Calculated properties

- TaMn, (110) slab, approx. thickness 13 Å, Co instead of the outermost Mn: HSE06 workfunction 4.56 eV
- Hf2ZrS4Te2 (P3m1, #156): r²SCAN DOS near E_F (about ±0.4 eV) 0.202 states/eV per atom
- MgZn5Se4Te2 (P31m, #157), (10-10) surface plane, t_film = 6.2 Å: HSE06 calculated minimum direct band gap 3.323 eV
- Mg3Y3Pd2Au (P-62m, #189), (10-10) surface plane, t_film = 12.9 Å: GGA-PBEsol DOS near E_F (about ±0.2 eV) 0.883 states/eV per atom
- Na2LiScCl6 (R3, #146), Cd incorporated on the Na sublattice (site 2 of 2), 1 out of 6: r²SCAN a 6.760 Å, lattice parameter c 17.64 Å, avg. dopant–NN distance (6 neighbors) 2.958 Å, volumetric strain based on volume per atom 1.086 %
- Ti3C2Si MAX phase, Pd incorporated on the Si sublattice, 1 out of 8: GGA-PBEsol DOS near E_F (about ±0.4 eV) 0.344 states/eV per atom
- HNiOCl (P63mc, #186): HISS largest atomic spin magnetic moment 1.757 μ_B
- CsMg2Zn2As3 (Pmmm, #47), neutral Mg vacancy, 32-site supercell: HSE06 calculated largest energy gap near the Fermi level 1.256 eV, calculated E_gap (HOMO-LUMO) 0.000 eV
- Ti2ZnN MAX phase, Ru incorporated on the Zn sublattice, 1 out of 8: HSE06 substitution energy 0.34 eV
- MgAg2SnS4 (P-42m, #111), Cl incorporated on the S sublattice, 1 out of 16: r²SCAN calculated E_gap (HOMO-LUMO) 0.373 eV
- PdIn2 (Fm-3m, #225): MACE-MPA-0 (machine-learned potential) minimum optical phonon frequency ω_min at the Γ point (imaginary modes negative) 121.5 cm⁻¹
- Ca3GeS4 (Pmm2, #25), Te incorporated on the S sublattice (next to 2 Ca and 4 Ge), 1 out of 16: GW (G0W0@r2SCAN) calculated largest energy gap near the Fermi level 1.743 eV, calculated E_gap (HOMO-LUMO) 1.743 eV
- Zr5Te4 (I4/m, #87), (1 0 1) surface plane, t_film = 10.8 Å: r²SCAN workfunction 3.43 eV
- Nb5B2P (Fmmm, #69), C incorporated on the P sublattice, 1 out of 4: GGA-PBEsol substitution energy 3.38 eV
- Y2Rh2Zn (C2/c, #15), (0 1 0) surface plane, t_film = 10.6 Å: GGA-PBEsol workfunction 3.38 eV
- WMoS4 (Cm): PET-OMat-S+D3(BJ) (machine-learned potential) volume 17.6 A^3/atom
- CuIn4 (P4/nbm, #125), (0 0 1) surface plane, t_film = 5.8 Å: HSEsol DOS near E_F (about ±0.2 eV) 0.378 states/eV per atom
- SrRhGa3 (I4mm, #107), (1 0 0) surface plane, t_film = 13.0 Å: HSE06 workfunction 3.51 eV
- Pd3AuSb8 (R-3): LDA DOS near E_F (about ±0.4 eV) 0.369 states/eV per atom
- YBiV2O8 (I-4m2, #119), (1 0 0) surface plane, t_film = 3.6 Å: LDA (remark: doubtful: it includes the strain energy of another functional's geometry) surface energy 0.65 J/m²
- Ti3V2CN4 (I4mm): LDA DOS near E_F (about ±0.4 eV) 0.507 states/eV per atom
- Ti2VMo2 (R-3m), (0001) surface, 4.5 Å film: HSE06 (remark: doubtful: it includes the strain energy of another functional's geometry) surface energy 2.26 J/m²
- Sc3Mo4 (I4/mmm, #139), (1 0 0) surface plane, t_film = 7.9 Å: GGA-PBEsol workfunction 3.56 eV
- NbS (P3m1, #156), Zn incorporated on the Nb sublattice, 1 out of 18: GGA-PBEsol substitution energy 1.95 eV
- ordered GeS0.2Se0.6Te0.2 (R3m, #160), (11-20) surface plane, t_film = 4.0 Å: PET-OMat-S (machine-learned potential) surface energy 0.16 J/m²
- BiScTe3 (R3m, #160), two-dimensional (2D) nanosheet, 2-layer: mTASK (remark: doubtful) electron affinity (EA) 5.01 eV
- TaW5Mo6 (Immm, #71), (0 0 1) surface plane, t_film = 20.1 Å: HSE06 (remark: doubtful) DOS near E_F (about ±0.2 eV) 0.453 states/eV per atom
- Nb8Ni (I4/mmm): GGA-PBEsol DOS near E_F (about ±0.2 eV) 0.980 states/eV per atom, Voigt–Reuss–Hill shear modulus 46.71 GPa, Hill Young's modulus E_H 129.4 GPa, elastic modulus C11 254.3 GPa, elastic modulus C12 168.2 GPa, elastic modulus C13 144.0 GPa
- GdNbO4 (I41/a), (001) surface, 8.3 Å film: HSE06 calculated E_g 5.25 eV; vs measured: bulk GdNbO4 (monoclinic fergusonite, C2/c): band gap = 4.93 eV (powder, UV-vis diffuse reflectance)
- InAl3P2Sb2 (R3m), (11-20) surface, 4.2 Å film: GGA-PBEsol surface energy 0.53 J/m²
- Ti4SnPN2 (P-6m2), (11-20) surface, 7.8 Å film: HSE06 (remark: doubtful: it includes the strain energy of another functional's geometry) surface energy 1.74 J/m²
- AgGa2Se4 (P-42m, #111), In incorporated on the Ag sublattice, 1 out of 4: r2SCAN+SOC (remark: doubtful: it includes the strain energy of another functional's geometry) substitution energy -1.99 eV